Calculated properties

[PBEsol, on the structure from r2SCAN+U, of the electrons alone] F6SiV in R-3, rhombohedral: refractive index in PBEsol = 1.522, birefringence in PBEsol = 0.020
[r2SCAN0] Cs2F6Si in P-3m1, trigonal: volume = 17.2 Å³ per atom [experiment: Cs2F6Si (Fm-3m): volume 19.52 Å³/atom (diffraction)]